[MS2] Pd₂Al [#62]: formation energy per atom = -0.8 eV per atom
[PBE+U] SrFe12O19 [P63/mmc]: formation energy per atom = -1.8 eV per atom
[AM05] PdPb₂ [#140]: formation energy per atom = -0.2 eV per atom
[vdW-DF3-opt2] NaCaB5O6(OH)6·5H2O [P-1]: formation energy per atom = -1.7 eV per atom
[rVV10] Pd3Pb [Pm-3m]: formation energy per atom = -0.3 eV per atom; vs measured: formation enthalpy = -118 kJ/mol (give or take 0.032, by direct synthesis calorimetry)
[revPBE+D3] MoBr₃ (molybdenum tribromide) [#59]: formation energy per atom = -0.5 eV per atom; vs measured: MoBr3 (phase not stated): formation enthalpy = -284 kJ/mol (298 K)
[r2SCAN meta-GGA] CoP₂ (cobalt diphosphide) [#14]: formation energy per atom = -0.5 eV per atom
[vdW-DF-cx] CuCd(SeO₃)₂ [#14]: formation energy per atom = -0.9 eV per atom
[PBE0] YAG (yttrium aluminum garnet) [#230]: formation energy per atom = -3.4 eV per atom; vs measured: formation enthalpy = -7177 kJ/mol (298 K, calorimetry)
[PET-OMat (a learned potential that was trained on PBE), at its own relaxed structure and not DFT's] β-manganese monoboride: formation energy per atom = -0.5 eV per atom; vs measured: formation enthalpy = -75.3 kJ/mol (298 K)
[RPA] D022 vanadium trialuminide, single point on the r2SCAN geometry: formation energy per atom = -0.3 eV per atom; vs measured: formation enthalpy = -111 kJ/mol (at 298 K, by calorimetry)
[optB88-vdW] B2 ScIr [#221]: formation energy per atom = -1.1 eV per atom; vs measured: formation enthalpy = -180 kJ/mol (give or take 0.031, by direct synthesis calorimetry)
[rev-vdW-DF2] perovskite holmium cobaltite: formation energy per atom = -2.5 eV per atom
[vdW-DF-cx] CaAl2Si2O7(OH)2·H2O [Cmcm]: formation energy per atom = -2.5 eV per atom; vs measured: formation enthalpy = -4879.1 kJ/mol for CaAl2Si2O7(OH)2(H2O) (lawsonite, 298.15 K)
[RPBE] Th3P4-type La₃Te₄: formation energy per atom = -1.6 eV per atom
[r2SCANh] 2H-tungsten diselenide: formation energy per atom = -0.6 eV per atom; vs measured: formation enthalpy = -0.6409 eV/atom (powder, 298.15 K, fluorine combustion calorimetry)
[HSE06+D3] SmBiW₂O₉ [#62]: formation energy per atom = -2.3 eV per atom
[r2SCAN, corrected for spin-orbit coupling] Cu2ZnSnS4 [I-4]: formation energy per atom = -0.6 eV per atom; vs measured: formation enthalpy = -468 kJ/mol (at 298 K, by reaction calorimetry from simple sulphides)
[PBE+D3] Na₂SrGeS₄ [#161]: formation energy per atom = -1.3 eV per atom
[rVV10] cubic Laves phase TmPt₂: formation energy per atom = -1.1 eV per atom
[optB86b-vdW] PdGa [P213]: formation energy per atom = -0.6 eV per atom; vs measured: formation enthalpy = -143.2 kJ/mol, or -0.7421 eV/atom (powder, direct synthesis calorimetry)
[r2SCAN+D4] filled skutterudite EuRu₄Sb₁₂: formation energy per atom = -0.4 eV per atom
[r2SCAN+rVV10] NH4Cl [P-43m]: formation energy per atom = -0.7 eV per atom; vs measured: NH4Cl (solid, Pm-3m): formation enthalpy = -314.4 kJ/mol, or -0.5431 eV/atom (298 K)
[RPBE] Th3P4-type La₃S₄: formation energy per atom = -2.1 eV per atom; vs measured: formation enthalpy = -401 kcal/mol (298 K)